Simulation summary

Within HSE06, the (100) surface of ThOS (P4/nmm) (3.9 Å film) is found to have a computed VBM–CBM gap of 4.45 eV. In experiments on bulk ThOS (P4/nmm), the band gap is 2.22 eV (single crystal, single-crystal optical absorption).
An isolated sheet of BiSbSeTe₂ (#10) (2 layers) was studied in r2SCAN+D3(BJ), where its computed VBM–CBM gap equals 0.67 eV.
Within PBE0@PBE, an isolated sheet of TaNbSe₂S₂I₄ is found to have a computed VBM–CBM gap of 2.91 eV.
The (11-20) face of ordered Ta₀.₂₅Nb₀.₇₅N (#187) (7.4 Å film) was studied in PBE, where its computed VBM–CBM gap equals 0.00 eV.
Within PBEsol, the (1 0 0) face of ordered Zr₀.₅Ti₀.₅O₂ (#51) (3.9 Å film) is found to have a computed VBM–CBM gap of 2.88 eV. As measured, bulk Zr0.5Ti0.5O2 (alloy, Pbcn) has a band gap of 3.65 eV (diffuse reflectance at room temperature).
Within PBE0, NaLiSbNbO₆ (#146) is found to have a computed VBM–CBM gap of 4.88 eV.
The (1 1 0) face of PdZnAl (#216) (4.1 Å film) was studied in PBEsol, where its computed VBM–CBM gap equals 0.00 eV.
The (1 1 0) face of rocksalt CaSe (8.3 Å film) was studied in PBE0@PBE, where its computed VBM–CBM gap equals 3.65 eV. When bulk CaSe (Fm-3m) is measured, the band gap is 3.85 eV.
The (0001) face of hexagonal La₂O₃ (#164) (6.2 Å film) was studied in PBEsol, where its computed VBM–CBM gap equals 3.90 eV. As measured, bulk La2O3 (P-3m1) has a band gap of 5.5 eV (optical edge).
Within LDA (VWN), an isolated sheet of Ti₂Te₂P (#166) (1 layer) is found to have a computed VBM–CBM gap of 0.00 eV. In the lab, bulk Ti2Te2P (rhombohedral tetradymite type, R-3m) shows a band gap of 0 eV (metallic, no gap).
Within PBE, the (010) surface of ZrTi2FeNi2 (P21/m) (8.2 Å film) (remark: doubtful) is found to have a computed VBM–CBM gap of 0.00 eV.
Within HSE06@PBE, HfGeO4 (I41/a) is found to have a computed VBM–CBM gap of 5.81 eV.
Within r2SCAN+D4, In2AlGaS2Se2 (Pm) is found to have a computed VBM–CBM gap of 1.44 eV.
rutile HfO2 (P42/mnm) was studied in HSE06@PBE, where its computed VBM–CBM gap equals 5.74 eV. Experiment gives HfO2 (phase not stated) a band gap of 5.78 eV.
The (110) surface of Nb (Im-3m) (7.0 Å film) was studied in PBEsol, where its computed VBM–CBM gap equals 0.00 eV. Measurements on bulk Nb (Im-3m) find a band gap of 0 eV (a metal, no gap).
The (0 0 1) face of C11b NbSi₂ (4.1 Å film) was studied in r2SCAN, where its computed VBM–CBM gap equals 0.00 eV. Experimentally, bulk NbSi2 (P6222) has a band gap of 0 eV (a metal, no gap).
Within PBE0@PBE, the (11-20) face of wurtzite CdS (4.1 Å film) is found to have a computed VBM–CBM gap of 4.03 eV. Experiment gives bulk CdS (P63mc) a band gap of 2.4 eV (295 K).
TiVZn₆ (#123) was studied in PBE, where its computed VBM–CBM gap equals 0.00 eV.
The (100) surface of β-Ga2O3 (C2/m) (11.8 Å film) was studied in LDA, where its computed VBM–CBM gap equals 2.38 eV. Experiment gives bulk Ga2O3 (β, C2/m) an optical gap of 4.7 eV (single crystal, (100) face, UV transmission).
Within HSE06, a (11-20)-oriented slab of Ga₂NAs (about 7 Å thick (on the ordered crystal's own axes), with Sb for the outermost As) is found to have a computed VBM–CBM gap of 1.21 eV.
Within WC, ordered In₀.₅Al₀.₅N (#31) is found to have a computed VBM–CBM gap of 1.04 eV. In the lab, In0.5Al0.5N (alloy, wurtzite, P63mc) shows an optical gap of 2.56 eV (film, sputtered on sapphire, degenerate n-type 10^20-10^21 cm-3, Burstein-Moss shifted).
The (10-10) face of 2H-AlP (10.0 Å film) was studied in AM05, where its computed VBM–CBM gap equals 1.75 eV. When bulk AlP (F-43m) is measured, the band gap is 2.45 eV (300 K).
Within HSE06+D3(BJ), wurtzite ZnSe (P63mc) is found to have a computed VBM–CBM gap of 2.34 eV. Experiment gives ZnSe (P63mc) a band gap of 2.8 eV (wurtzite, 300 K, direct).
The (11-20) surface of InAlO3 (R3m) (9.7 Å film) was studied in HSE06@PBE, where its computed VBM–CBM gap equals 2.94 eV.
Within SCAN, CsCuZrN₂ (#115) is found to have a computed VBM–CBM gap of 0.76 eV.
Within PBE, the (11-20) face of Ga₃P₂As (#156) (7.8 Å film) is found to have a computed VBM–CBM gap of 1.13 eV.
zinc-blende BP (F-43m) was studied in AM05, where its computed VBM–CBM gap equals 1.10 eV. Experiment gives it a band gap of 2.0 eV (zinc blende).
Within PBE0@PBE, the (0 1 0) face of Pb₃SSe₂ (#71) (12.1 Å film) is found to have a computed VBM–CBM gap of 2.36 eV.
BaHfPt₂Bi₂ (#160) was studied in PBEsol, where its computed VBM–CBM gap equals 0.00 eV.
ordered Ge₀.₅Si₀.₅O₂ (#12) was studied in HSE06@PBE, where its computed VBM–CBM gap equals 5.69 eV.
Within HSE03, SnGeSbGaTe5 (P3m1) (remark: doubtful: the step to a band edge, which was taken from another method's bands, may not hold here) is found to have a computed VBM–CBM gap of 0.00 eV.
Within WC, MnFe₃ (#221) (remark: doubtful) is found to have a computed VBM–CBM gap of 0.00 eV.